DFT results

crystal & space group & case & theory & remark & result & measured \\
\hline
monoclinic TlGaSe$_2$ & C2/c & - & DFT-PBE & it relaxed far from the starting structure & volume per atom 30.1 A^3/atom & volume 28.00 Å³/atom (diffraction) \\
K$_3$Cu$_3$Th$_2$S$_7$ & Cmcm & single point on the r2SCAN geometry & HISS & - & calculated smallest direct band-gap energy E$_g$,dir 2.63 eV & optical gap 2.49 eV (at an unstated temperature, by optical spectroscopy) \\
Li$_2$In$_2$SiSe$_6$ & Cc & - & optB86b-vdW & - & unit-cell edge length a 12.707 Å; b lattice parameter 7.362 Å; length of lattice vector c 12.662 Å; lattice parameter β 110.07 ° & a = 12.621, b = 7.379, c = 12.58 Å (single crystal, 296 K, single-crystal diffraction, on the paper's own axes) \\
Be & P6$_3$/mmc & - & RPBE & the same as without the splitting, since it has no polar mode & highest Γ-point phonon frequency including LO-TO splitting 678 cm-1 & - \\
TlCl & Pm-3m & - & DFT-HSE06 & - & calculated band gap 2.94 eV & band gap 3.2 eV (cubic) \\
ZrI3 & Pmmn & - & DFT-HSE06 & - & calculated band gap 1.16 eV & - \\
EuWO$_4$ & I4$_1$/a & - & r2SCAN0 & - & volume per atom 14.5 A^3/atom & - \\
1T-VSe2 & P-3m1 & - & PBE+D3 & the same as without the splitting, since it is a metal in PBE+D3 & highest Γ-point phonon frequency including LO-TO splitting 355 cm-1 & - \\
EuB$_6$ & Pm-3m & - & HSEsol & - & elastic tensor component C$_{33}$ 459 GPa; elastic tensor component C$_{44}$ 73.5 GPa; elastic tensor component C$_{66}$ 73.5 GPa & C44 60 GPa (single crystal, 200 K, ultrasonic) \\
EuCdGeS$_4$ & Ama2 & - & DFT-HSE06 & - & Eu spin magnetic moment m$_s$ 6.92 Bohr magnetons & - \\
TbMnO$_3$ & Pnma & - & PBE+U & - & optical permittivity ε$_{opt}$ 6.31 & electronic permittivity 5.73 (orthorhombic distorted perovskite, single crystal, along c, infrared reflectivity) \\
antifluorite Mg$_2$Si & - & - & vdW-DF3-opt2 & - & long-wavelength transverse optical (TO) phonon frequency 276 cm-1 & zone-centre TO phonon 267 cm⁻¹ (fluorite, infrared-active F1u mode) \\
weissbergite (TlSbS2) & P-1 & - & DFT-PBE & - & static dielectric constant 49.6 & static permittivity 11.891 (300 K) \\
Laves phase CsBi$_2$ & - & - & r2SCAN0 & - & volume per atom 38.5 A^3/atom & - \\
scheelite-type NaIO$_4$ & - & - & r2SCAN+rVV10 & - & unit-cell edge length a 5.265 Å; length of lattice vector c 11.686 Å & a = 5.32, c = 11.93 Å (scheelite type) \\
copper metaborate CuB2O4 & - & geometry: r2SCAN & r2SCAN with independent particles and HSE06's gap, at long wavelengths & - & index of refraction (n) 1.77; optical anisotropy Δn 0.0412 & refractive index 1.75 (at 589 nm), size of the birefringence 0.0031 (at 800 nm, 293 K, static birefringence at the 1.55 eV probe energy) \\
cristobalite-type BPO4 & I-4 & on the r2SCAN+D4 structure & DFT-r2SCAN & - & optical permittivity ε$_{opt}$ 2.55 & electronic permittivity 2.7 (tetragonal I-4, single crystal, in the basal plane, 300 K, FTIR reflectivity) \\
Sm2Mn3Sb4S12 & C2/m & on the r2SCAN structure & CAM-B3LYP & 4f levels left out & calculated band gap 4.23 eV & optical gap 1.5 eV \\
spinel ZnCr2S4 & Fd-3m & - & vdW-DF-cx & - & bulk modulus 94 GPa & bulk modulus 96 GPa (300 K, synchrotron powder XRD in a diamond anvil cell with helium) \\
Ni3Ti-type TiPd$_3$ & - & single point on the r2SCAN geometry & RPA & from hcp Ti & E$_f$ -0.69 eV per atom & formation enthalpy -260 kJ/mol (powder, direct synthesis calorimetry) \\
alpha-Mn$_2$O$_3$ & Pbca & - & r2SCAN0 & - & calculated band gap 3.34 eV & Mn2O3 (ζ, perovskite, P-1): band gap 0.45 eV (direct) \\
yuanjiangite (AuSn) & - & - & r2SCAN+rVV10 & - & unit-cell edge length a 4.328 Å; length of lattice vector c 5.573 Å & a = 4.31, c = 5.5 Å (NiAs type, composition may deviate from nominal) \\
alpha-SnS & Pnma & - & DFT-r2SCAN & - & optical permittivity ε$_{opt}$ 11.1 & electronic permittivity 19 (single crystal, along b, 300 K, oscillator fit to polarised far-infrared reflectivity) \\
rutile SnO$_2$ & - & single point on the r2SCAN geometry & r2SCAN with spin-orbit coupling, by independent particles and with the shift to HSE06's gap, at long wavelengths & - & index of refraction (n) 1.94; optical anisotropy Δn 0.0788 & refractive index 1.997 (tetragonal, 293 K), size of the birefringence 0.097 (cassiterite (rutile), at 589 nm) \\